{"formula": "AlSbO3", "sg": "#160", "xc": "HSE06 hybrid DFT", "mean atomic volume [Å3/atom]": 11}
{"formula": "ordered AlP0.5Sb0.5", "sg": "#160", "case": "+2.25% uniaxial strain along [0001]", "xc": "MACE-MPA-0 (machine-learned potential)", "mean atomic volume [Å3/atom]": 25}
{"formula": "Sc2Pd3In2", "sg": "#166", "xc": "r2SCAN meta-GGA", "mean atomic volume [Å3/atom]": 19}
{"formula": "TiAu2", "sg": "#139", "case": "+1.2% biaxial strain in the (100) plane", "xc": "MACE-MPA-0 (machine-learned potential)", "mean atomic volume [Å3/atom]": 17, "experimental value": "unstrained TiAu2 (I4/mmm): volume 16.74 Å³/atom (diffraction)"}
{"formula": "Ca5B3O9F", "sg": "#8", "xc": "CHGNet 0.3.0 (machine-learned potential)", "mean atomic volume [Å3/atom]": 13, "experimental value": "volume 12.59 Å³/atom (diffraction)"}
{"formula": "CuAu-type CuInS2", "case": "+2% biaxial strain in the (100) plane", "xc": "HSE06 hybrid DFT", "mean atomic volume [Å3/atom]": 22, "experimental value": "unstrained CuInS2 (I-42d): volume 21.22 Å³/atom (diffraction)"}
{"formula": "delta-HfN", "xc": "LAK", "mean atomic volume [Å3/atom]": 12, "experimental value": "volume 11.53 Å³/atom (diffraction)"}
{"formula": "ordered In0.5Ga0.5N", "sg": "#166", "xc": "r2SCAN meta-GGA", "mean atomic volume [Å3/atom]": 11}
{"formula": "BaSb2As2O11", "sg": "R-3m", "xc": "HSE06 hybrid DFT", "mean atomic volume [Å3/atom]": 15}
{"formula": "KGaF3", "sg": "#2", "xc": "vdW-DF2", "mean atomic volume [Å3/atom]": 18}
{"formula": "Hg2Cd3S4Se", "sg": "R3m", "case": "+3% biaxial strain in the (0001) plane", "xc": "vdW-DF2", "mean atomic volume [Å3/atom]": 31}
{"formula": "InGa3N2As2", "sg": "#156", "xc": "PET-MAD-S 1.6 (machine-learned potential)", "mean atomic volume [Å3/atom]": 18}
{"formula": "rhombohedral Al4C3", "sg": "#166", "xc": "r2SCAN meta-GGA", "mean atomic volume [Å3/atom]": 11, "experimental value": "volume 11.42 Å³/atom (diffraction)"}
{"formula": "GaAlSe3", "sg": "#9", "xc": "HSE06 hybrid DFT", "mean atomic volume [Å3/atom]": 26}
{"formula": "Li2LaInO4", "sg": "I-42m", "xc": "r2SCAN meta-GGA", "mean atomic volume [Å3/atom]": 13}
{"formula": "Cu2Ga2Se3S", "sg": "#5", "case": "at 1 GPa", "xc": "r²SCAN+rVV10", "mean atomic volume [Å3/atom]": 20}
{"formula": "MnZn3N", "sg": "#123", "xc": "PET-OMat-S (machine-learned potential)", "mean atomic volume [Å3/atom]": 14}
{"formula": "hexagonal VB2", "xc": "N12", "mean atomic volume [Å3/atom]": 8, "experimental value": "volume 7.93 Å³/atom (295 K, diffraction)"}
{"formula": "GeZr2S3Se3", "sg": "#156", "case": "+1.5% biaxial strain in the (10-10) plane", "xc": "DFT-LDA", "mean atomic volume [Å3/atom]": 22}
{"formula": "B2 PtAl", "sg": "Pm-3m", "xc": "r2SCAN meta-GGA", "mean atomic volume [Å3/atom]": 14}
{"formula": "Rb2TlSbO4", "sg": "Imm2", "xc": "DFT (PBEsol)", "mean atomic volume [Å3/atom]": 22}
{"formula": "In2Al2AsBi3", "sg": "#156", "xc": "r2SCAN meta-GGA", "mean atomic volume [Å3/atom]": 33}
{"formula": "ScGaAl", "sg": "P4/nmm", "xc": "MACE-MPA-0 (machine-learned potential)", "mean atomic volume [Å3/atom]": 18}
{"formula": "In2AlAs2Sb", "sg": "#119", "case": "at 3 GPa", "xc": "r²SCAN+D3(BJ)", "mean atomic volume [Å3/atom]": 27}